Simulation summary

Crystal	Space group	System	Functional	Remark	Result	lab value
Na2KBP2	I4/mmm	-	r²SCANh	-	computed band gap 2.64 eV	-
Ti3Si	Pmmn	-	r²SCAN+D3(BJ)+SOC	-	density of states within about 0.2 eV of the Fermi level 0.662 states/eV per atom	-
Hg4CdSeTe4	R3m	+3% (11-20) biaxial strain	Stillinger-Weber (force field)	-	volume 33.6 Å³/atom	-
CsNaZrF6	P312	-	DFT (PBEsol)	-	lowest optical phonon at the zone centre (negative if imaginary) 53.81 cm⁻¹; mean electronic relative permittivity 1.966; long-wavelength refractive index (mean over directions) 1.402; birefringence (extraordinary less ordinary index) -0.003	-
BaPdO3	P63mc	-	r2SCAN meta-GGA	-	formation energy -1.65 eV/atom	-
Al3PN2	P3m1	-	HSE06 hybrid DFT	doubtful: it includes the strain energy of another functional's geometry	formation energy -0.93 eV/atom	-
NaOsF6	R-3m	-	r²SCAN+D3(BJ)	-	hole mass (harmonic mean over directions) 4.605 m_e; largest spin moment on one atom 1.667 μB	-
Sn3PdY2	Cm	-	DFT (PBEsol)	-	longitudinal speed of sound in a polycrystal 3.990 km/s; transverse speed of sound in a polycrystal 1.981 km/s; elastic Debye temperature 231.3 K	-
LiNaS	F-43m	-	DFT (PBEsol)	-	shear modulus (Hill average) 13.37 GPa; Young's modulus (Hill average) 35.50 GPa; elastic constant C11 65.81 GPa; elastic constant C12 18.64 GPa; elastic constant C44 8.97 GPa	-
SrSiO3	Pm-3m	+3% axial strain in the [110] direction	MACE-MPA-0+D3(BJ) (machine-learned potential)	-	volume 10.1 Å³/atom	unstrained SrSiO3 (C2/c): volume = 14.92 Å³/atom (293 K, diffraction)
Ca3Sr3GeO8	C2/m	-3% (001) biaxial strain	SG4	-	computed smallest direct gap 2.172 eV	-
V5NbHf2S12	P1	-	r2SCAN meta-GGA	-	volume 19.8 Å³/atom	-
Ta2Al	Fmmm	-	DFT (PBEsol)	-	density of states within about 0.2 eV of the Fermi level 0.685 states/eV per atom; mean Fermi velocity 4.411 10⁵ m/s; Drude plasma energy (mean over directions) 5.302 eV; resistivity times mean free path, ρλ (mean over directions) 10.30 10⁻¹⁶ Ω m²	-
AgIrCa2N	P4/mmm	-	r2SCAN meta-GGA	-	volume 19.2 Å³/atom	-
PdPtTi6	Pm-3	-	rev-vdW-DF2	-	formation energy -0.51 eV/atom	-
GeSb2Se4	R-3m	-0.75% axial strain in the [0001] direction	r²SCAN+rVV10	-	mean transverse strain 0.137 %	-